Calculated properties

Within r²SCAN, WCuSi2 (space group P21) is found to have a mean atomic volume of 13.5 A^3/atom.

CaCdSe2 (space group Pnma, orthorhombic) was studied in r²SCAN, where its mean atomic volume equals 29.5 A^3/atom.

Ti3Sb (space group Pm-3n, cubic) was studied in r²SCAN, where its mean atomic volume equals 17.9 A^3/atom. In experiments on it, the volume is 17.76 Å³/atom (diffraction).

Bi2SnO6 (space group P312, trigonal) was studied in r²SCAN, where its mean atomic volume equals 14.4 A^3/atom.

Within r²SCAN, Al2Ge (space group Pmma, orthorhombic) is found to have a mean atomic volume of 19.2 A^3/atom.

ScBeAlC2 (space group P3m1, trigonal) was studied in r²SCAN, where its mean atomic volume equals 10.3 A^3/atom.

AgSbTe2 (space group P-3m1, trigonal) was studied in r²SCAN+rVV10, where its mean atomic volume equals 29.6 A^3/atom. When AgSbTe2 (P4/mmm) is measured, the volume is 27.91 Å³/atom (293 K, diffraction).

Within r²SCAN, Ag2ZnSiS4 (space group Pmn21) is found to have a mean atomic volume of 20.8 A^3/atom.